First-principles data

| compound | space group | system | measured | theory | remark | top zone-centre optical mode [1/cm] |
|---|---|---|---|---|---|---|
| C54 TiGe2 | Fddd | - | - | PET-OMAD-S (machine-learned potential) | without LO-TO splitting | 310 |
| ordered Mg₀.₂₅Hg₀.₁₂₅Zn₀.₆₂₅Te | P3m1 | - | - | DFT-PBEsol | without LO-TO splitting | 291 |
| B-Ta₂O₅ | C2/c | at 6 GPa | - | DFT-r2SCAN | without LO-TO splitting | 972 |
| cubic ZnS | - | -0.8% biaxial strain in the (110) plane | unstrained ZnS (F-43m): highest zone-centre phonon = 277 cm⁻¹ (Raman scattering at room temperature) | PET-MAD-S 1.6 (machine-learned potential) | without LO-TO splitting | 284 |
| CsBrF₆ | R3̄m | - | CsBrF6 (R-3): highest zone-centre phonon = 562 cm⁻¹ (powder, Raman) | DFT-r2SCAN | without LO-TO splitting | 559 |
| CaPd2AsP3 | Imm2 | -1.2% biaxial strain in the (001) plane | - | PET-OMat-S (machine-learned potential) | without LO-TO splitting | 474 |
| Mg₂Hg₄Se₅Te | P3m1 | - | - | PET-OMAD-S (machine-learned potential) | without LO-TO splitting | 274 |
| Fr3At2IBr3Cl3 | Cm | - | - | DFT-r2SCAN | without LO-TO splitting | 234 |
| CaLa₂SnN | P4/mmm | - | - | HISS | without LO-TO splitting | 306 |
| Ba₂AsPS₆ | R3 | - | - | rev-vdW-DF2 | without LO-TO splitting | 585 |
| Nb₄TaMo | P3̄m1 | - | - | DFT-PBEsol | without LO-TO splitting | 233 |
| KAlSeTe | I2₁2₁2₁ | +1.2% uniaxial strain along [010] | - | DFT-r2SCAN | without LO-TO splitting | 373 |
| ordered HfSe₀.₇₅S₁.₂₅ | P3m1 | - | - | rVV10 | without LO-TO splitting | 305 |
| NaAg₄Cl₅ | I4/mmm | +0.75% uniaxial strain along [001] | - | DFT-PBEsol | without LO-TO splitting | 206 |
| YInSe2 | Amm2 | - | - | SevenNet-0 (machine-learned potential) | without LO-TO splitting | 141 |
| ZrPt₂S₅Se | P3m1 | - | - | rVV10 | without LO-TO splitting | 319 |
| ZrO2 | C2/m | on the lattice of SnO2 | unstrained ZrO2 (monoclinic, P21/c): highest zone-centre phonon = 753 cm⁻¹ (powder, Raman spectroscopy) | DFT-r2SCAN | without LO-TO splitting | 814 |
| BaIr₂As₂ | I4/mmm | - | - | PET-MAD-S 1.6 (machine-learned potential) | without LO-TO splitting | 258 |
| Mg₂Pb₃S₃Se₂ | R3̄m | +2% biaxial strain in the (10-10) plane | - | DFT-PBEsol | without LO-TO splitting | 292 |
| Ru₂CuAl₃ | Cmmm | - | - | DFT-PBEsol | without LO-TO splitting | 391 |
| BaTiAs2O8 | P-3m1 | - | - | DFT-PBEsol | without LO-TO splitting | 971 |
| MnPd2Pb | Fm-3m | +1.2% biaxial strain in the (001) plane | - | PET-OMat-S (machine-learned potential) | without LO-TO splitting | 149 |
| Ba₂CuAl₇ | P4̄m2 | - | - | DFT-PBEsol | without LO-TO splitting | 347 |
| IrCuZnGa | I4̄m2 | - | - | PET-OMAD-S (machine-learned potential) | without LO-TO splitting | 212 |
| TlInSeCl₆ | I4̄ | -1.6% uniaxial strain along [001] | - | DFT-PBEsol | without LO-TO splitting | 291 |
| CSi₃ | P3̄m1 | - | - | DFT (LDA) | without LO-TO splitting | 739 |
| SnSi3 | P-3m1 | at 3 GPa | - | DFT-PBEsol | without LO-TO splitting | 483 |
| BaMgZn₂Ga₂ | P3̄m1 | - | - | DFT-HSE06 | without LO-TO splitting | 202 |
| Ruddlesden-Popper Sr3Fe2O6 | I4/mmm | +4.5% shear strain between [001] and [110] | - | rigid-ion Morse (force field) | not the ground state; without LO-TO splitting | 644 |
| ordered Y₂In₁.₅Ga₀.₅Se | Pm | - | - | DFT-PBEsol | without LO-TO splitting | 234 |
| AlGa2P2Sb | Cm | - | - | DFT-PBEsol | without LO-TO splitting | 424 |
| Ag₂HgSiS₄ | I4̄2m | - | - | PET-OMat-S (machine-learned potential) | without LO-TO splitting | 480 |